Formula; Space group; Case; measured; Theory; Remark; Result
MgBe2Te3; Cmc2_1; (100) face; -; r2SCAN+rVV10; -; ionization energy 6.0 eV
CrZr15O32; P1; (012) face; -; r2SCAN; may be polar; surface energy 1.2 J/m²
K2AuI; I4_1/amd; -; -; r2SCAN+rVV10; -; calculated band gap 3.4 eV
Sr2Bi2S5; P-3m1; carriers: electrons; -; HSE06; -; "least vertical distance from the electrons' band to the next, near its edge, in HSE06 0.08 eV; least vertical distance from the electrons' band to the next, near its edge, in HSE06, up to 5 eV 0.08 eV"
La5B4N9; Pbcm; neutral B vacancy; -; r2SCAN; -; change of the net moment by a vacancy 0.00 μB
BiInTe; Pnma; -; -; r2SCAN+rVV10; -; "density 7.23 g/cm³; energy above competing phases -13 meV/atom; cohesive energy 2.87 eV/atom"
LaAsO3; P2_1/m; (11-1) face; -; RPBE; -; adsorption energy of H by RPBE 0.70 eV
orthorhombic Ag3Sn; -; -; formation enthalpy -18.8 kJ/mol (extrapolated from measurements at 327 to 427 K, at 298 K, by electromotive force measurements); PBEsol; -; formation energy 0.0 eV per atom
monoclinic AgSbS2; C2/c; -; band gap 1.7 eV (miargyrite); DD-r2SCANH with spin-orbit coupling; -; calculated band gap 2.2 eV
Zr2Zn3Al; Pmm2; (110) face; -; r2SCAN; -; work function 4.0 eV
Zn5Te4Se; P3m1; phosphorus atom occupying a tellurium lattice site; -; the study of a defect (r2SCAN+rVV10, against HSE06's band edges); -; defect's formation energy in mid-gap, under the growth that favours it 0.22 eV
SrCa(CO3)2; Pmc2_1; -; -; HSE06; -; "calculated least direct gap 6.85 eV; calculated band gap with spin-orbit coupling 6.78 eV"
Ge2As2Se5; P-3m1; -; -; r2SCAN+rVV10; -; formation energy -0.1 eV per atom
Ba(O2)2; P-1; -; -; HSE06; -; "calculated least direct gap 2.39 eV; density 3.87 g/cm³; energy above competing phases 70 meV/atom"
Ba5Co4MnO14; P2_1; (110) face; -; r2SCAN+U; -; surface energy 0.7 J/m²
α-MgSO4; -; (112) face; -; r2SCAN; -; surface energy 0.5 J/m²